Benchmark for K2Bi(IO3)5 (Aem2)

Volume. Experiment gives 16.98 Å³/atom (298 K, diffraction). Calculations give 17.06 Å³/atom with DFT-r2SCAN.